W-Ru-Ag compound WRu2Ag [#225] by DFT (PBE) → volume per atom 15.2 Å³/atom
zincblende ZnS by AM05 → volume per atom 19.2 Å³/atom [experimental value: volume = 19.84 Å³/atom (diffraction)]
BaAu2S2 [I4/mmm] by DFT (PBEsol) → volume per atom 21.3 Å³/atom [experimental value: BaAu2S2 (I41/amd): volume = 26.10 Å³/atom (293 K, diffraction)]
δ-TiH2 [Fm-3m], -1.5% biaxial strain in the (001) plane by DFT (LDA) → density of states within about 0.2 eV of the Fermi energy 0.487 states/eV per atom, mean Fermi speed 2.041 10⁵ m/s, directionally averaged bare plasma frequency 3.033 eV, ab-plane unscreened plasma frequency 3.099 eV, Drude plasma energy ħω_p along the c axis 2.895 eV, direction-averaged ρλ 12.76 10⁻¹⁶ Ω m²